BaHfSe3 (P6_3/mmc); DFT (PBE); average volume per atom: 28.9 Å^3/atom
La3Fe2H13 (R3m); DFT (r2SCAN); enthalpy of formation: -0.48 eV atom⁻¹
Mg2Pt (I4/mmm); DFT (r2SCAN); enthalpy of formation: -0.65 eV atom⁻¹ [experiment: Mg2Pt (I4/mcm): formation enthalpy = -195.6 kJ/mol (powder, 298 K, solution calorimetry in tin)]
VRhSb (Pnma); DFT (r2SCAN); enthalpy of formation: -0.38 eV atom⁻¹
CsCu4TeSe2 (P4/nmm); DFT (r2SCAN); enthalpy of formation: -0.41 eV atom⁻¹
Te2SeI2 (R-3m); optB86b-vdW; ρ: 5.81 g/cm^3; D(EF): 0.798 per eV per atom
γ-BiB3O6 (P2_1/c); DFT (r2SCAN); enthalpy of formation: -2.30 eV atom⁻¹
Si: the Si(001) surface with 1 B, 2 Cl and 1 H added, structure 44ed84; PBEsol; energy change from the start: -0.91 eV
BaLuPt (P4/nmm); r²SCAN+rVV10; enthalpy of formation: -0.84 eV atom⁻¹
MoN on nitride planes Al·Al·Al·Al·Al·Ga·Ga·Ga on GaN at −1.2% strain, In in channel plane 2; PBE (remark: planes in order from the GaN); ns: 16.5 10¹²/cm²; mean energy barrier height: 1.37 eV; buckling of the flattest nitride plane: 0.59 Å; depth of the confined electron gas: 3.82 Å; subband splitting ΔE: 0.921 eV
HfPd2Au (I4/mmm); DFT (r2SCAN); magnetization M: 0.00 Bohr magnetons per atom
PbGeS2 (P-1); r²SCAN+rVV10; magnetization M: 0.00 Bohr magnetons per atom
ThPtZn (Pnma); DFT (PBEsol); ρ: 13.47 g/cm^3; D(EF): 0.54 per eV per atom
ordered Ba0.5Sr0.5Al3 (Amm2); DFT (r2SCAN); enthalpy of formation: -0.25 eV atom⁻¹
TaW3B4 (Amm2); DFT (r2SCAN); enthalpy of formation: -0.50 eV atom⁻¹
UIn3 (Pm-3m); DFT (r2SCAN); magnetization M: 0.00 Bohr magnetons per atom